First-principles data

As measured, GaN (F-43m) has a highest zone-centre phonon of 552 cm⁻¹. Calculations on zinc-blende GaN with optB86b-vdW (remark: without LO-TO splitting) yield a highest zone-center phonon of 530 cm-1. With DFT (r2SCAN), we obtain for SnSiO4 (space group P21, monoclinic) an electron effective mass of 0.58 m_e. Calculations on Al2GaSb3 (space group P3m1, trigonal) with DFT (PBEsol) yield a volume of 29.1 Å³/atom. Calculations on MoSi2-type Au2Al with DFT (r2SCAN) yield a volume of 16.4 Å³/atom.